We ran r2SCAN+D4 on Kr (space group #194) (at 8 GPa) and found that its atomic volume is 29 Å3/atom.

When C14H14PtO16 (space group P-1) is calculated with hybrid DFT (HSE06) (remark: doubtful: it includes the strain energy of another functional's geometry), the formation energy from the elements is -0.7 eV/atom.

When ZrMo3S8 (space group #44) (ε_biax = +1% in the (010) plane) is calculated with rev-vdW-DF2, the strain energy Es is 2.549 meV/atom and the direction-averaged in-plane stress σip (positive for tension) is 2.280 GPa.

We ran DFT (r2SCAN) on Ni2PbGa2 (space group #194) (with the lattice vectors of Pt2PbGa2) and found that its average nearest-neighbor distance is 2.583 Å and its mean bond length between the Ni site and its 8 nearest neighbours is 2.735 Å.

When Rb2MgIBr3 (space group #71) (at 1.5 GPa) is calculated with DFT (r2SCAN), the computed band gap is 4.2 eV.

We ran hybrid DFT (HSE06) on Hg2Cd3S5 (space group R3m) and found that its computed direct gap Eg,dir is 1.247 eV.

We ran hybrid DFT (HSE06) on Mg2Cd5Te7 (space group #160) (under biaxial strain of +2.25% in the (0001) plane, other dimensions fixed) and found that its computed direct gap Eg,dir is 1.657 eV, its strain energy Es is 8.876 meV/atom and its direction-averaged in-plane stress σip (positive for tension) is 1.877 GPa.

We ran DFT (PBEsol) on TaW6Co (space group #123) (with the lattice vectors of TaW6Mo) and found that its electronic density of states near the Fermi level (within about 0.2 eV) is 0.715 states/eV per atom, its spin polarization near the Fermi level is -16.65 % and its largest local spin magnetic moment μ_spin is 1.333 Bohr magnetons.

We ran DFT (PBEsol) on Zr3V2C3N2 (space group #139) and found that its electronic density of states near the Fermi level (within about 0.2 eV) is 0.490 states/eV per atom, its Voigt–Reuss–Hill shear modulus is 172.1 GPa, its Hill Young's modulus EH is 423.1 GPa, its elastic tensor component C11 is 508.2 GPa, its elastic tensor component C12 is 191.3 GPa and its elastic tensor component C13 is 112.8 GPa.

We ran MACE-MPA-0 (machine-learned potential) on Cd5HgS3Te3 (space group #8) (remark: without LO-TO splitting) and found that its highest optical phonon frequency at Γ is 247 cm^-1.

When ZrGeO4 (space group P4/nbm) (-1% biaxial strain in the (001) plane) is calculated with rev-vdW-DF2, the computed direct gap Eg,dir is 3.741 eV.

When RbAuF6 (space group #148) (ε_biax = +1% in the (0001) plane) is calculated with hybrid DFT (HSE06), the a is 7.880 Å, the c is 7.712 Å, the D_calc is 4.762 g/cm³, the minimum distance from Rb to its nearest neighbors is 3.073 Å and the maximum first-shell bond length around rubidium is 3.124 Å. Measurements on unstrained RbAuF6 (R-3) find a = 7.638 Å (powder X-ray diffraction).

When CrZn3 (space group #139) (AFM, alternating (001) planes) is calculated with DFT (PBEsol), the D_calc is 7.575 g/cm³ and the average nearest-neighbor distance is 2.635 Å.

When Si (space group #12) is calculated with vdW-DF2, the computed band gap is 0.9 eV. Experiment gives Si (phase not stated) a band gap of 1.12 eV (near room temperature).

We ran r2SCAN+SOC on Sc2Ir3Sn2 (space group #160) (remark: doubtful: it includes the strain energy of another functional's geometry) and found that its formation energy from the elements is -0.8 eV/atom.

We ran optB86b-vdW on Zr2FeZn3 (space group #194) and found that its electronic density of states near the Fermi level (within about 0.4 eV) is 0.942 states/eV per atom and its spin polarization near the Fermi level is -14.35 %.